First-principles data

[DD-RSH-CAM] Al5O3N3 (space group Pmm2, #25): calculated band gap = 6.8 eV
[GW (G0W0 from r²SCAN)] MgBeS2 (space group Pna21, #33): calculated band gap = 6.0 eV
[r2SCAN meta-GGA] Sr3InN3 (space group P63/m, #176): calculated band gap = 0.7 eV
[HSE06 hybrid DFT] Zr2O3S (space group P21): calculated band gap = 4.1 eV
[HSE06 hybrid DFT] Cs2Mo3Te4 (space group Pm-3m, #221): calculated band gap = 1.3 eV
[HSE06 hybrid DFT] Mg3Al4O9 (space group P-1, #2): calculated band gap = 6.7 eV
[HSE06 hybrid DFT] GaAl3N4 (space group P63mc): calculated band gap = 4.9 eV [lab value: Al0.75Ga0.25N (alloy, wurtzite, P63mc): band gap 5.25 eV (film, 300 K, deep-UV photoluminescence)]
[HSE06 hybrid DFT] InGa7As8 (space group F-43m, #216): calculated band gap = 1.1 eV
[HSE06 hybrid DFT] Sc2GeO5 (space group C2/c, #15): calculated band gap = 6.2 eV
[HSE06 hybrid DFT] CuBe2GaTe4 (space group I-4, #82): calculated band gap = 1.6 eV
[r2SCAN meta-GGA] Ca3LaFe8As8 (space group C2/m): calculated band gap = 0.0 eV
[HSE06 hybrid DFT] kotoite-type Cd3(BO3)2: calculated band gap = 3.2 eV